Simulation summary

optB88-vdW run on O'3-NaNiO2 (space group C2/m), (100) surface, 10.1 Å film finished: magnetic moment = 0.3 μB/atom
revPBE+D3 run on tetragonal SrCaPBr (space group P4/mmm), (110) slab, film 6.1 angstroms in thickness finished: theoretical smallest direct gap = 1.043 eV
PBE0 run on hexagonal ordered W0.25Mo0.75S2 (space group P-6m2) finished: theoretical widest gap near the Fermi level = 1.985 eV, theoretical gap between filled and empty levels = 1.985 eV
PET-OMat-S (machine-learned potential) run on tetragonal MnCoFe5Ni (space group P4/mmm) finished: volume = 11 Å³/atom
PBEsol run on In2CS (space group P3m1), Ti substituting for In (4-fold site), under +1% of biaxial strain in the (0001) plane (on the ordered crystal's own axes), 1 in 18 finished: largest spin moment on one atom = 0.434 μB
rSCAN run on beta-NaFeO2-type zinc germanium nitride, (100) slab, film 8.2 angstroms in thickness (remark: doubtful: it includes the strain energy of another functional's geometry) finished: surface energy = 1.8 J/m2
SevenNet-l3i5+D3(BJ) (machine-learned potential) run on monoclinic ordered SnS1.5Se0.5 (space group Cm) finished: volume = 24 Å³/atom
MACE-MPA-0+D3(BJ) (machine-learned potential) run on CdSbS2Br (space group C2/m), (010) surface, 7.8 Å film finished: surface energy = 0.5 J/m2
PBE run on rhombohedral ordered Ga0.8Al0.2As (space group R3m) finished: hole mass (harmonic mean over directions) = 0.066 m_e, shear modulus (Hill average) = 40.50 GPa, Young's modulus (Hill average) = 99.84 GPa, Poisson's ratio (Hill average) = 0.233, Vickers hardness (empirical estimate) = 6.116 GPa
SevenNet-0 (machine-learned potential) run on trigonal In2GaP2As (space group P3m1) finished: volume = 25 Å³/atom
PBEsol run on rhombohedral ordered In0.5AlGa0.5O3 (space group R3), point defect Sn(In), substituted fraction x = 1/4 finished: theoretical widest gap near the Fermi level = 2.324 eV, theoretical gap between filled and empty levels = 0.000 eV
PBEsol run on chalcopyrite CuInSe2 (space group I-42d), (110) surface, 6.1 Å film finished: mean distance to the nearest neighbour = 2.400 Å, distance between the film's outermost nuclei = 4.495 Å, shortest distance between two atoms = 2.321 Å
WC run on trigonal PbSiC2 (space group P3m1), point defect V(Si)^0 (site 2 of 3), 36-atom cell, chemical potentials of the pure elements (remark: doubtful: it includes the strain energy of another functional's geometry) finished: formation energy = 6.3 eV
PBE+D3(BJ) run on CuAu (space group C2/m), (010) surface, 13.7 Å film finished: density of states within about 0.2 eV of the Fermi level = 0.352 states/eV per atom
HSE06 run on hexagonal ordered W0.5Mo0.5SSe (space group P-6m2), point defect W(Se)^0, 24-site supercell (remark: doubtful) finished: net spin moment of the cell = 0.500 μB, largest spin moment on one atom = 0.605 μB
LDA run on orthorhombic ordered Cs0.25Na0.25K0.5Cl (space group Amm2) finished: theoretical band gap = 3.4 eV
HSE06 run on tetradymite-type Sb2SeTe2, nanosheet, 3-layer slab finished: theoretical band gap = 0.4 eV [experiment: bulk Sb2SeTe2 (R-3m): band gap 0.34 eV (296 K, optical transmission)]
PBEsol run on Ga3AsSb2 (space group P3m1), (11-20) surface, 8.5 Å film finished: surface energy = 0.5 J/m2
PBE run on hexagonal Sc6FeSb2 (space group P-62m) finished: formation energy = -0.6 eV/atom
PBE run on triclinic Li8SnWO8 (space group P-1) finished: volume = 11 Å³/atom
PBEsol run on tetragonal SnSi2 (space group I4/mmm), (110) slab, film 9.4 angstroms in thickness finished: work function = 4.3 eV
r2SCAN run on TiNbRu2, (110) thin film, thickness ≈ 9 Å, Pt substituted for the outermost Ru finished: work function = 4.2 eV
PBE run on trigonal Zn3Si2GeN6 (space group P31m), point defect Al(Si), substituted fraction x = 1/6 finished: lattice constant a = 5.406 Å, lattice constant c = 5.303 Å, mean distance from the doped site to its 4 nearest neighbours = 1.934 Å, change in volume per atom = 0.220 %
PBEsol+D3(BJ) run on rhombohedral ordered Ge0.875Si0.125 (space group R3), point defect B(Si), substituted fraction x = 1/4 finished: density of states within about 0.4 eV of the Fermi level = 0.156 states/eV per atom
optB86b-vdW run on cubic Hf4C3N (space group Pm-3m) finished: volume = 12 Å³/atom
PET-OMAD-S (machine-learned potential) run on AgAl3 (space group P2/c) finished: volume = 16 Å³/atom
RPBE run on rhombohedral ordered In0.5Ga0.5P0.5Sb0.5 (space group R3m), (11-20) slab, film 8.4 angstroms in thickness finished: electron affinity = 3.8 eV
r2SCAN run on trigonal ScInAlN3 (space group P3m1), point defect V(In)^0, 24-site supercell (remark: doubtful: the moment doesn't fit the electron count, so bands are partly filled on this k-mesh) finished: net spin moment of the cell = 2.317 μB, largest spin moment on one atom = 0.198 μB
LDA run on FeB-type zirconium monosilicide, point defect V(Si)^0, 32-atom host supercell, Zr-rich regime (remark: doubtful: it includes the strain energy of another functional's geometry) finished: formation energy = 1.3 eV
PBE run on PtFe (space group R-3m) finished: density of states within about 0.4 eV of the Fermi level = 0.919 states/eV per atom, spin polarisation near the Fermi level = -56.55 %, largest spin moment on one atom = 2.944 μB [experiment: PtFe (CuAuI type, P4/mmm): ordered moment 2.8 μB (for Fe, 300 K, ordered, moment parallel to c, neutron diffraction)]
r2SCAN run on hexagonal TaMoC2 (space group P-6m2), (11-20) slab, film 8.9 angstroms in thickness finished: mean distance to the nearest neighbour = 2.119 Å, distance between the film's outermost nuclei = 7.292 Å, shortest distance between two atoms = 1.992 Å
HSE06@PBE run on monoclinic ZrO2 (space group P21/c), (001) surface, 5.3 Å film finished: electron affinity = 2.5 eV [experiment: ZrO2 (phase not stated): electron affinity 2.5 eV]